With DFT-LDA, we obtain for a neutral Te-on-S antisite in Cs2Na2TeS in P4mm (24-atom cell) a calculated widest gap in the density of states around EF of 1.834 eV and a calculated electronic gap between occupied and empty levels of 1.834 eV.
Calculations on rhombohedral perovskite CsGeI3 with DFT-LDA yield a calculated widest gap in the density of states around EF of 0.686 eV and a calculated electronic gap between occupied and empty levels of 0.686 eV. Measurements on it find a band gap of 1.6 eV.
With DFT (PBEsol), we obtain for InGaZnO4 in R3m a calculated widest gap in the density of states around EF of 1.173 eV and a calculated electronic gap between occupied and empty levels of 1.173 eV. In experiments on InGaZnO4 (phase not stated), the band gap is 3.4 eV.
Calculations on ScGaN2 in R-3m with HSE06 hybrid DFT yield a calculated widest gap in the density of states around EF of 2.714 eV and a calculated electronic gap between occupied and empty levels of 2.714 eV.
With DFT (PBEsol), we obtain for BaTiO3 in Cmm2 (under +3% of biaxial strain in the (110) plane) a calculated widest gap in the density of states around EF of 1.625 eV and a calculated electronic gap between occupied and empty levels of 1.625 eV. As measured, unstrained BaTiO3 (perovskite, P4mm) has a band gap of 3.3 eV (approximate).
With HSE06 hybrid DFT, we obtain for hexagonal Li3P in P63/mmc a calculated widest gap in the density of states around EF of 1.336 eV and a calculated electronic gap between occupied and empty levels of 1.336 eV.
With PBE0@PBE, we obtain for K2PtF6 in P-3 a calculated widest gap in the density of states around EF of 5.604 eV and a calculated electronic gap between occupied and empty levels of 5.604 eV.
With SCAN, we obtain for SrMg2As2 in P-3m1 (under -3% of biaxial strain in the (0001) plane (on the ordered crystal's own axes)) a calculated widest gap in the density of states around EF of 1.681 eV and a calculated electronic gap between occupied and empty levels of 1.681 eV.
With HSE06@PBE, we obtain for Sn substituting for Ge (6-fold site) in ZrGe3Si2N8 in Imm2 (1 in 6) a calculated widest gap in the density of states around EF of 2.697 eV and a calculated electronic gap between occupied and empty levels of 2.697 eV.
Calculations on a neutral Zn vacancy (next to 4 S) in ordered Cd0.25Zn0.75S0.75Se0.25 in P3m1 (under +3% of biaxial strain in the (0001) plane (on the ordered crystal's own axes), 32-atom cell) with DFT (PBEsol) yield a calculated widest gap in the density of states around EF of 1.351 eV and a calculated electronic gap between occupied and empty levels of 0.000 eV.
Calculations on a neutral Zn vacancy in ZnNi3O4 in R-3m (32-atom cell) with DFT (PBEsol) (remark: doubtful: the moment doesn't fit the electron count, so bands are partly filled on this k-mesh) yield a calculated widest gap in the density of states around EF of 0.301 eV and a calculated electronic gap between occupied and empty levels of 0.000 eV.
With HSE06@PBE, we obtain for MgZnO2 in R-3m a calculated widest gap in the density of states around EF of 3.843 eV and a calculated electronic gap between occupied and empty levels of 3.843 eV. Experimentally, Mg0.5Zn0.5O (alloy) has a band gap of 4.5 eV (film).
With HSE06 hybrid DFT, we obtain for the neutral O self-interstitial in LiCu3O2 in R-3m (24-atom cell) a calculated widest gap in the density of states around EF of 1.096 eV and a calculated electronic gap between occupied and empty levels of 0.655 eV.
With DFT (PBE), we obtain for S replacing Br in rock-salt RbBr in Fm-3m (25% S) a calculated widest gap in the density of states around EF of 3.228 eV and a calculated electronic gap between occupied and empty levels of 0.000 eV. Measurements on undoped RbBr (Fm-3m) find a band gap of 7.7 eV (single crystal).
With DFT (PBEsol), we obtain for Sb replacing Se (site 2 of 3) in ordered WSe1.5Te0.5 in P3m1 (8.33% Sb) a calculated widest gap in the density of states around EF of 0.576 eV and a calculated electronic gap between occupied and empty levels of 0.000 eV.
With HSE06 hybrid DFT, we obtain for Mg substituting for Ag in ScAgO2 in P63/mmc (12.5% Mg) a calculated widest gap in the density of states around EF of 2.571 eV and a calculated electronic gap between occupied and empty levels of 0.081 eV. In experiments on undoped ScAgO2 (R-3m), the optical gap is 3.8 eV (powder, diffuse reflectance).
Calculations on ZrSiC2 in R3m with r2SCAN meta-GGA yield a calculated widest gap in the density of states around EF of 0.905 eV and a calculated electronic gap between occupied and empty levels of 0.905 eV.
With DFT (PBEsol), we obtain for zinc-blende AlAs in F-43m a calculated widest gap in the density of states around EF of 1.451 eV and a calculated electronic gap between occupied and empty levels of 1.451 eV. Experimentally, it has a band gap of 2.23 eV.
With DFT (PBE), we obtain for a neutral Al vacancy (site 1 of 6) in Al6N5P in Cm (36-atom cell) a calculated widest gap in the density of states around EF of 1.143 eV and a calculated electronic gap between occupied and empty levels of 0.243 eV.
With HSE06 hybrid DFT, we obtain for a neutral interstitial O atom in rock-salt MgSe in Fm-3m (32-atom cell) a calculated widest gap in the density of states around EF of 2.721 eV and a calculated electronic gap between occupied and empty levels of 2.721 eV. In the lab, undoped MgSe (zinc blende, F-43m) shows a band gap of 4.05 eV (300 K).
Calculations on the neutral Pb self-interstitial in PbBr2 in P3m1 (36-atom cell) with rVV10 yield a calculated widest gap in the density of states around EF of 1.610 eV and a calculated electronic gap between occupied and empty levels of 0.424 eV. In experiments on undoped PbBr2 (Pnma), the optical gap is 3.97 eV (8 K, polarized reflectance).
Calculations on a neutral Ga vacancy (next to 1 Ga and 3 Se) in Ga2TeSe in P63mc (72-atom cell) with PBE+D3 yield a calculated widest gap in the density of states around EF of 0.527 eV and a calculated electronic gap between occupied and empty levels of 0.000 eV. Experimentally, GaTe0.5Se0.5 (alloy, monoclinic, C2/m) has a band gap of 1.8 eV (nanostructure, photoluminescence).
Calculations on a neutral N interstitial in GeSi5N8 in Pm (28-atom cell) with DFT (PBE) yield a calculated widest gap in the density of states around EF of 2.179 eV and a calculated electronic gap between occupied and empty levels of 0.997 eV.
Calculations on Na6Sn2S7 in C2/c with HSE06@PBE yield a calculated widest gap in the density of states around EF of 3.054 eV and a calculated electronic gap between occupied and empty levels of 3.054 eV.
Calculations on LuH3O3 in P63 with r2SCAN meta-GGA yield a calculated widest gap in the density of states around EF of 4.533 eV and a calculated electronic gap between occupied and empty levels of 4.533 eV.
Calculations on a neutral Zn interstitial in ScZnAlO4 in R3m (28-atom cell) with PBE0 yield a calculated widest gap in the density of states around EF of 3.032 eV and a calculated electronic gap between occupied and empty levels of 2.866 eV.
With HSE06 hybrid DFT, we obtain for Cu replacing Mg in rutile-type MgH2 (1 in 16) a calculated widest gap in the density of states around EF of 1.611 eV, a calculated electronic gap between occupied and empty levels of 1.562 eV, a net spin magnetisation per cell of 1 μB and a largest local spin magnetic moment μ_spin of 0.484 μB.
Calculations on Te replacing Br in SiPBr in Ima2 (1 in 10) with HSE06@PBE yield a calculated widest gap in the density of states around EF of 0.868 eV, a calculated electronic gap between occupied and empty levels of 0.868 eV, a net spin magnetisation per cell of 1 μB and a largest local spin magnetic moment μ_spin of 0.176 μB.
Calculations on CaLa2SnO6 in R-3 with vdW-DF yield a calculated widest gap in the density of states around EF of 3.921 eV and a calculated electronic gap between occupied and empty levels of 3.921 eV.
Calculations on ordered Cs0.5Rb0.5I in P4/mmm with SCAN yield a calculated widest gap in the density of states around EF of 4.191 eV and a calculated electronic gap between occupied and empty levels of 4.191 eV.
With revPBE, we obtain for ordered GeTe0.5Se0.5 in R3m a calculated widest gap in the density of states around EF of 0.615 eV and a calculated electronic gap between occupied and empty levels of 0.615 eV.
With PBE0, we obtain for WMoSe2Te2 in P-6m2 a calculated widest gap in the density of states around EF of 1.945 eV and a calculated electronic gap between occupied and empty levels of 1.945 eV.